Computed values

Cl4Li2Mn [#65], lattice parameters set to Li2CoCl4 values by GGA-PBEsol => largest atomic spin magnetic moment 4.275 μ_B
ScVBr6 [P-31m], on the lattice of ScVCl6 by HSE => largest atomic spin magnetic moment 1.857 μ_B
AsBiCaMn [#139], (001) in-plane biaxial strain of +1.5% by GGA-PBEsol => largest atomic spin magnetic moment 3.490 μ_B
scacchite (Cl2Mn) [#166] by LDA+U (remark: not the ground state) => largest atomic spin magnetic moment 4.561 μ_B
Ag7Fe2O6Rb [#12] by PBE+U => largest atomic spin magnetic moment 3.710 μ_B
O4PV [#65] by PBE+U => largest atomic spin magnetic moment 1.724 μ_B; vs measured: O4PV (Cmcm): ordered moment = 0.8 μB (for V, 2 K, neutron powder diffraction)
ScBi2FeO6 [R3], +2.25% shear strain between [11-20] and [0001] by LDA+U (remark: not the ground state) => largest atomic spin magnetic moment 4.073 μ_B
GaNi2Y [#62] by GGA-PBE => largest atomic spin magnetic moment 0.000 μ_B
BiO6VZn2 [#2] by PBE+U => largest atomic spin magnetic moment 0.000 μ_B
EuTiO3 [I4/mcm] by r²SCAN => largest atomic spin magnetic moment 6.407 μ_B
C5Sn3V2Zr [#194] by GGA-PBE => largest atomic spin magnetic moment 0.440 μ_B
FeO6Pb2Ta [#225], -2% uniaxial strain parallel to [001] by GGA-PBE (remark: not the ground state) => largest atomic spin magnetic moment 3.891 μ_B, E(ε) − E(0) 41.18 meV atom⁻¹, uniaxial stress (+ tensile, − compressive) -9.253 GPa; vs measured: unstrained FeO6Pb2Ta (alloy, R3m): ordered moment = 3.08 μB (for Fe, 10 K, neutron powder diffraction)
CrF2 [P21/c], +0.75% uniaxial strain along [100] by GGA-PBE => largest atomic spin magnetic moment 4.060 μ_B; vs measured: unstrained CrF2 (P21/c): ordered moment = 3.96 μB (for Cr, 4.2 K)
β-CoCsO2 by r²SCAN => largest atomic spin magnetic moment 2.730 μ_B; vs measured: ordered moment = 2.628 μB (for Co, 300 K, neutron powder diffraction)
CsF5Na2Ni [#127] by PBE+U => largest atomic spin magnetic moment 1.780 μ_B
Cl3CsNi [#194], +2.4% strain along the [0001] axis, no transverse cell relaxation by vdW-DF-cx => largest atomic spin magnetic moment 1.428 μ_B, E(ε) − E(0) 2.669 meV atom⁻¹, uniaxial stress (+ tensile, − compressive) 1.380 GPa; vs measured: unstrained Cl3CsNi (P63/mmc): ordered moment = 1.1 μB (for Ni, neutron diffraction)
Cd2InFeO5 [P63/mmc] by r²SCAN => largest atomic spin magnetic moment 4.130 μ_B
Rb3MnF6 [I4/mmm] by PBE+U => largest atomic spin magnetic moment 3.775 μ_B
Mo3ReS4Se4 [#187], +2% (0001) biaxial strain, out-of-plane dimension fixed by PBE+D3(BJ) (remark: doubtful) => largest atomic spin magnetic moment 0.160 μ_B
Ca2FeNbO6 [#123] by LDA (remark: doubtful) => largest atomic spin magnetic moment 2.058 μ_B
MnS [#166], (0001) in-plane biaxial strain of +3.6% by PBE+U => largest atomic spin magnetic moment 4.446 μ_B; vs measured: unstrained MnS (α, Fm-3m): ordered moment = 5 μB (for Mn, 4.2 K)
Br4Cr4OS3, 2D slab, isotropic in-plane strain of +1% by LDA => largest atomic spin magnetic moment 3.209 μ_B, E(ε) − E(0) 2.025 meV atom⁻¹, mean normal membrane stress (tension positive) 1.269 N/m
CuO3Zn2 [#156] by GGA-PBE => largest atomic spin magnetic moment 0.151 μ_B
GaIMnSe2 [#10] by mBJ => largest atomic spin magnetic moment 4.240 μ_B